formula; symmetry; system; method; remark; result; experimental value
hexagonal intermetallic FeZn2Al6; #189; (0001) in-plane biaxial strain of +0.5%; DFT-PBEsol; -; volume 15 Å³ per atom; -
monoclinic Se2S; #4; (001) in-plane biaxial strain of -2.4%; GLLB-SC; doubtful; electron band mass 0.62 mₑ; -
CoRu5; Amm2; -; DFT-HSE06; -; "D(E) averaged from about 0.2 eV below to about 0.2 eV above EF 0.570 states/eV per atom; near-EF spin polarization -1.32 %; maximum site-projected spin moment 2.113 Bohr magnetons"; -
cubic barium lead uranium oxide Ba2PbUO6; #225; -; DFT-HSE06; -; theoretical band gap 2.7 eV; -
cubic Cd4Te3Se; #215; (001) in-plane biaxial strain of +1.6%; B3LYP; -; theoretical minimum direct band gap 1.554 eV; -
monoclinic intermetallic Ti3NbAl8; #8; -1% [010] uniaxial strain; MACE-MPA-0 (machine-learned potential); -; volume 16 Å³ per atom; -
CaCu2O3; Pmmn; -; DFT-PBEsol; -; D(E) averaged from about 0.4 eV below to about 0.4 eV above EF 0.284 states/eV per atom; -
tetragonal intermetallic Co2Pt4AuNi; #99; -; DFT-PBEsol; -; "ρ 17.48 g/cm³; average distance from each atom to its closest neighbor 2.608 Å; a 2.705 Å; c-axis length 14.98 Å; ⟨dNN⟩ (Ni site, 12-fold coordination) 2.637 Å"; -
cubic Cs2PF6; #225; -; mBEEF; -; volume 21 Å³ per atom; -
trigonal sodium lithium zinc sulfide NaLiZnS2; #156; (0001) in-plane biaxial strain of -0.75%; HSE12; -; theoretical band gap 3.5 eV; unstrained NaLiZnS2 (alloy, P-3m1): band gap = 3.41 eV (UV-Vis transmission)
TiO2; P63/mmc; -; DFT-PBEsol; -; ε(0) 7; TiO2 (phase not stated): static permittivity = 85 (ceramic, 298 K)
tetragonal intermetallic CuCo3Al2; #123; -; BLYP; doubtful: it includes the strain energy of another functional's geometry; E_f -0.2 eV per atom; -
antiperovskite Sc3InN; Pm-3m; +1.5% uniaxial strain along [001], other dimensions held; mBEEF; -; "reflectance at 589 nm 46.20 %; n at 589 nm 3.807; imaginary part of the refractive index at 589 nm 2.280; n at 193 nm 1.080; imaginary part of the refractive index at 193 nm 2.070"; -
YAgCuSn; F-43m; -; DFT-PBEsol; -; "D(E) averaged from about 0.2 eV below to about 0.2 eV above EF 0.318 states/eV per atom; Voigt–Reuss–Hill shear modulus 25.57 GPa; Hill-averaged Young's modulus 70.24 GPa; C11 112.2 GPa; C12 82.85 GPa; C44 37.08 GPa"; -
orthorhombic indium gallium scandium antimonide In4GaScSb6; #25; -; DFT-PBEsol; -; volume 34 Å³ per atom; -
cubic intermetallic AgSn; #221; -; DFT-PBEsol; -; volume 21 Å³ per atom; -
cubic intermetallic Fe7Al; #225; -; revTPSS; -; net magnetization 2.2 μ_B/atom; -
tetragonal intermetallic Os4Ni5; #139; -; PET-OMat-S (machine-learned potential); -; lowest q = 0 optical phonon frequency ν_opt (minus sign if imaginary) 108.8 cm⁻¹; -
triclinic CoIrSb2O8; #2; (010) in-plane biaxial strain of +1.5%; DFT-r2SCAN; -; "D(E) averaged from about 0.4 eV below to about 0.4 eV above EF 0.458 states/eV per atom; strain energy per atom 2.352 meV per atom; mean in-plane stress σ∥ (positive = tensile) 2.433 GPa"; -
rhombohedral CaSnO3 (calcium stannate); #148; shear strain of +0.75% between the [1-100] and [11-20] directions; M08-SO; -; "strong-absorption onset (α = 10 μm⁻¹) 7.834 eV; reflectance at 589 nm 6.751 %; n at 589 nm 1.702; imaginary part of the refractive index at 589 nm 0.000; n at 193 nm 1.875; imaginary part of the refractive index at 193 nm 0.000"; -
orthorhombic Ca2CdPBi; #36; -; DFT-HSE06; -; "strong-absorption onset (α = 10 μm⁻¹) 2.080 eV; reflectance at 589 nm 38.90 %; n at 589 nm 4.255; imaginary part of the refractive index at 589 nm 0.493; n at 193 nm 1.110; imaginary part of the refractive index at 193 nm 2.059"; -
cubic intermetallic LiIn7; #225; -; DFT-PBEsol; doubtful; D(E) averaged from about 0.2 eV below to about 0.2 eV above EF 0.417 states/eV per atom; -
tetragonal intermetallic Ba2Zn7Sn; #115; -; DFT-r2SCAN; -; D(E) averaged from about 0.2 eV below to about 0.2 eV above EF 0.586 states/eV per atom; -
trigonal intermetallic RuAg2Cu3; #156; (0001) in-plane biaxial strain of +2.4%; DFT-r2SCAN; -; "D(E) averaged from about 0.2 eV below to about 0.2 eV above EF 0.447 states/eV per atom; near-EF spin polarization -11.23 %"; -